First-principles data

* In5Ga3Te3Se5 (Cm): LDA (remark: doubtful: the gap is so narrow that the bands may be crossed or inverted) theoretical direct band gap 0.083 eV
* HLi (Fm3̄m, No. 225), -1% biaxial strain in the (111) plane: r2SCAN theoretical direct band gap 3.624 eV
* GeS, sheet, +1.5% uniaxial strain along a shortest lattice vector, other dimensions held: HSE06@PBE theoretical direct band gap 2.693 eV
* SnBr2, sheet: LDA theoretical direct band gap 2.621 eV
* HfMoO₅ (Pmn2₁, No. 31): HSE06@PBE theoretical direct band gap 2.435 eV
* Nb₂O₅ (Pmmn, No. 59): PBE0 theoretical direct band gap 5.240 eV [measured: Nb2O5 (orthorhombic, Pbam): band gap 3.5 eV]
* tetragonal HfO₃Sr (I4/mcm, No. 140), +4.5% biaxial strain in the (001) plane, other dimensions held: HSE06@PBE theoretical direct band gap 5.581 eV [measured: HfO3Sr (Pnma): band gap 6.1 eV (film, spectroscopic ellipsometry)]
* ordered Ge₂.₅Si₀.₅N₄ (I4̄, No. 82), -4.5% biaxial strain in the (100) plane: HSE06@PBE theoretical direct band gap 3.848 eV